Calculated properties

| Compound | Space group | Case | observed | Theory | Remark | Volume [Å³ per atom] |
|---|---|---|---|---|---|---|
| silicon | C2/m | +3.6% biaxial strain in the (010) plane | unstrained Si (Fd-3m): volume = 20.02 Å³/atom (298 K, diffraction) | Stillinger-Weber (force field) | - | 22.1 |
| infinite-layer NiYO₂ | - | - | - | HISS | doubtful | 11.6 |